DFT results

| formula | space group | case | functional | remark | result | lab value |
|---|---|---|---|---|---|---|
| V3W5 | P4/mmm | - | WC | - | calculated band gap 0.0 eV | - |
| Pd2Ge | P4/nmm | - | PET-OMat-S (machine-learned potential) | - | highest zone-centre vibration of the computed cell 265.6 cm⁻¹ | - |
| Au7Co | Fm-3m | - | PBEsol | not the ground state | lowest optical phonon at the zone centre (negative if imaginary) 39.23 cm⁻¹ | - |
| LiNbSO6 | R3 | - | PBEsol | - | lowest optical phonon at the zone centre (negative if imaginary) 172.9 cm⁻¹; mean electronic relative permittivity 5.738; mean lattice thermal conductivity at 300 K 5.694 W/(m K); lattice thermal conductivity across the c axis at 300 K 5.636 W/(m K); lattice thermal conductivity along the c axis at 300 K 5.810 W/(m K); mean lattice thermal conductivity at 300 K with a single isotope of each element 5.701 W/(m K) | - |
| Na3VS2Se2 | Cmm2 | - | r2SCAN+D3(BJ) | - | formation energy -1.1 eV per atom | - |
| Zn4Si | I-42m | - | LDA | - | formation energy 0.3 eV per atom | - |
| InTaF6 | Fm-3m | - | r²SCAN | - | formation energy -3.1 eV per atom | - |
| InGa2AlSb4 | P-42m | - | HSE06 | - | calculated band gap 0.8 eV | - |
| monoclinic aluminum orthoniobate | - | -1% biaxial strain parallel to (001) | SOGGA | - | calculated smallest direct gap 3.846 eV | - |
| Sc2PS | P4/mmm | - | r²SCAN | doubtful | energy of mixing from ScS and ScP in the Fm-3m structure -54.73 meV/atom | - |
| NaIn3P2Te2 | P-4m2 | -3% biaxial strain parallel to (001) | HSE06 | - | lattice constant a 4.181 Å; lattice constant c 13.88 Å; density 4.685 g/cm³; mean distance to the nearest neighbour 2.666 Å; shortest distance from Te to its first shell of neighbours 2.754 Å; longest distance from Te to its first shell of neighbours 3.037 Å | - |
| SnSbAsO6 | P312 | - | PBEsol | - | elastic Debye temperature 404.4 K | - |
| ZrPtS3Te | P3m1 | - | r2SCAN+rVV10 | - | formation energy -0.9 eV per atom | - |
| barium aluminum sulfide | I422 | - | HSE06+BSE | - | refractive index at 589 nm with excitons 2.317 | - |
| lanthanum scandium oxide | P-6m2 | - | r2SCAN+D3(BJ) | - | electron effective mass 0.55 electron masses | - |
| Ti2RuNiAl2 | P-6m2 | - | r²SCAN | - | density of states within about 0.2 eV of the Fermi level 0.700 states/eV per atom; Drude plasma energy (mean over directions) 3.834 eV; Drude plasma energy (in the basal plane) 3.629 eV; Drude plasma energy (along c) 4.213 eV; resistivity times mean free path, ρλ (mean over directions) 12.16 10⁻¹⁶ Ω m²; resistivity times mean free path, ρλ (in the basal plane) 13.45 10⁻¹⁶ Ω m² | - |
| CaPd2Ge2 | I4/mmm | - | HSE06 | - | volume 19 Å³ per atom | - |
| niobium(IV) sulfide | R-3m | - | LDA | - | density of states within about 0.2 eV of the Fermi level 0.546 states/eV per atom; mean Fermi velocity 4.729 10⁵ m/s | - |
| YTi2N3 | I4/mmm | - | r²SCAN | without LO-TO splitting | highest zone-center phonon 607 cm⁻¹ | - |
| ZnSiSb2 | Pna21 | - | r²SCAN | doubtful | static dielectric constant 14 | - |
| monoclinic SiAs | C2/m | at 1.5 GPa | r2SCAN+D3(BJ) | without LO-TO splitting | highest zone-center phonon 530 cm⁻¹ | - |
| Al3N2Sb | I-4m2 | - | r²SCAN | - | volume 16 Å³ per atom | - |
| Bi4Te4SeS | P2/m | - | rVV10 | doubtful: the gap is so narrow that the bands may be crossed or inverted | calculated smallest direct gap 0.117 eV | - |
| α′-Ag3In | Pm-3m | - | r²SCAN | - | volume 18 Å³ per atom | volume = 17.79 Å³/atom (diffraction) |